Simulation summary

When Na3SbO4 [I-43m] is calculated with r2SCAN, the cell volume per atom is 13.3 Å³/atom. In experiments on Na3SbO4 (P2/c), the volume is 12.21 Å³/atom (diffraction). When rhombohedral Zn₅Hg₂S₇ [R3m] is calculated with HISS, the cell volume per atom is 21.2 Å³/atom.